Computed values

compound	symmetry	theory	volume [Å³ per atom]	experiment
Co$_{5}$Pd	R32	GGA-PBEsol	11.1	-
Al$_{2}$Cu	P$\bar{3}$m1	EAM (force field)	13.8	Al2Cu (I4/mcm): volume 14.96 Å³/atom (diffraction)